{"compound": "rhombohedral Sb2S3", "space_group": "R-3m", "method": "PET-OMat-S+D3(BJ) (machine-learned potential)", "volume [Å³ per atom]": 24, "measured": "Sb2S3 (Pnma): volume = 24.33 Å³/atom (225 K, diffraction)"}
{"compound": "trigonal Al2NP", "space_group": "P-3m1", "method": "r²SCAN+rVV10", "formation energy [eV per atom]": -0.3}
{"compound": "erniggliite (Tl2As2SnS6)", "system": "+2.4% (0001) biaxial strain", "method": "PBEsol", "computed band gap [eV]": 0.7, "measured": "unstrained Tl2As2SnS6 (P-3): band gap = 1.68 eV (powder, diffuse reflectance)"}
{"compound": "tetragonal RuPt2Ni intermetallic", "space_group": "P4/mmm", "system": "uniaxial [110] strain of -1.2%", "method": "PET-OMAD-S (machine-learned potential)", "energy relative to the unstrained cell [meV/atom]": 2.408, "uniaxial stress, positive in tension [GPa]": -4.902}
{"compound": "monoclinic strontium calcium magnesium antimonide (SrCaMg4Sb4)", "space_group": "P2/m", "method": "PBEsol+U", "volume [Å³ per atom]": 29}
{"compound": "vacancy-ordered double perovskite Cs2SnCl6", "method": "PBEsol+D3(BJ)", "remark": "doubtful", "hole mass (harmonic mean over directions) [m_e]": 1.681}
{"compound": "orthorhombic niobium silicide (NbSi)", "space_group": "Cmmm", "method": "PBEsol", "density of states within about 0.2 eV of the Fermi level [states/eV per atom]": 0.517, "mean Fermi velocity [10⁵ m/s]": 7.211}
{"compound": "trigonal lead hafnium zirconium oxide (Pb3HfZr2O9)", "space_group": "P3m1", "system": "-1.5% (0001) biaxial strain", "method": "PBEsol", "remark": "without LO-TO splitting", "highest zone-center phonon [cm⁻¹]": 806}
{"compound": "orthorhombic sodium lanthanum zirconium oxide (NaLaZr2O6)", "space_group": "Pmma", "system": "Pmma site ordering, fraction of unlike pairs = 67%", "method": "LAK", "remark": "doubtful", "electron effective mass [electron masses]": 0.77}
{"compound": "tetragonal hafnium zirconium oxide (HfZrO4)", "space_group": "P-4m2", "system": "+1.12% shear, axes [110] and [001]", "method": "GLLB-SC", "electron effective mass [electron masses]": 1.14}
{"compound": "cubic SrZrPt4 intermetallic", "space_group": "F-43m", "system": "-0.75% (110) biaxial strain", "method": "PBEsol", "volume [Å³ per atom]": 18}
{"compound": "hexagonal hafnium molybdenum nitride (HfMoN2)", "space_group": "P-6m2", "system": "-1% (0001) biaxial strain", "method": "PBE", "density of states within about 0.2 eV of the Fermi level [states/eV per atom]": 0.617, "energy relative to the unstrained cell [meV/atom]": 3.366, "mean in-plane stress, positive in tension [GPa]": -4.901}
{"compound": "trigonal Cd2HgSeTe2", "space_group": "P3m1", "system": "+0.75% (0001) biaxial strain", "method": "PBEsol", "energy relative to the unstrained cell [meV/atom]": 0.718, "mean in-plane stress, positive in tension [GPa]": 0.524}
{"compound": "rhombohedral cobalt telluride (Co2Te3)", "space_group": "R-3", "method": "LDA", "remark": "doubtful", "volume [Å³ per atom]": 19}
{"compound": "cubic Ga2Pb intermetallic", "space_group": "Fd-3m", "method": "PBE", "volume [Å³ per atom]": 24}
{"compound": "L10 CuNi", "method": "PBE", "remark": "doubtful", "density of states within about 0.2 eV of the Fermi level [states/eV per atom]": 1.213}